Simulation summary

r2SCAN predicts that La2Pd4GeP3 (#115) has a formation energy from the elements of -1.03 eV per atom.
r2SCAN gives LaFe2Si (#166) a 5d orbital population per La atom (occupied states) of 2.2, a La 5d-band center vs. E_F (occupied states) of -2.00 eV, a 4f orbital population per La atom (occupied states) of 0.2, a La 4f-band center vs. E_F (occupied states) of -1.44 eV, a 3d orbital population per Fe atom (occupied states) of 6.9 and a Fe 3d-band center vs. E_F (occupied states) of -2.13 eV.
r²SCAN+rVV10 predicts that NaAg4Br6 (#38) has a formation energy from the elements of -0.64 eV per atom.
r2SCAN gives TaFeCoNi (Pmmm) a K_0 of 226 GPa.
r²SCAN+rVV10 gives KPbAcCl6 (#102) a calculated energy gap of 4.98 eV.
r²SCAN+rVV10 predicts that Tl2HgZrCl6 (#146) has an average Tl Bader charge of 0.77 e, an average Hg Bader charge of 0.05 e, an average Zr Bader charge of 2.45 e and an average Cl Bader charge of -0.67 e.
r²SCAN+rVV10 gives MgIn15Bi4 (#123) a bare Drude plasma energy of 6.11 eV, a lowest of the three principal unscreened plasma energies of 4.49 eV, an energy of the lowest-lying plasmon of 11.34 eV, a quasi-static Q_LSPR (−ε_1/ε_2) at 633 nm of 1.3, a solar energy absorption of an opaque layer of 17 % and a luminous transmittance T_lum for a 10 nm thin film of 14 %.
HSE06 gives InSbSe3 (Pnma) a calculated lowest direct bandgap of 1.78 eV, a calculated energy gap including spin-orbit interaction of 1.55 eV and a calculated min. direct gap (incl. SOC) of 1.71 eV. When it is measured, the band gap is 0.92 eV (optical measurement).